According to v2-sregTM, tetragonal As4 Bi1 La5 (#139) (under uniaxial strain of -2% in the [110] direction) has a DOS within ~0.2 eV of EF of 0.076 states/eV per atom.
According to DFT (r2SCAN), monoclinic Br4 Cr1 Li2 (#12) has a volume of 24 A^3/atom.
At the r2SCAN+D3(BJ) level, CBr2Se4 (Pna21) (at 1.5 GPa) shows a volume of 25 A^3/atom. In experiments on CBr2Se4 (Pna21) at ambient pressure, the volume is 26.82 Å³/atom (diffraction).
According to OFR2, Eu2O2Se (P-3m1) (on the lattice of Eu2O2S) has a DOS within ~0.2 eV of EF of 1.340 states/eV per atom, a spin polarisation near the Fermi level of 99.90 % and a maximum site-projected spin moment of 5.895 μ_B.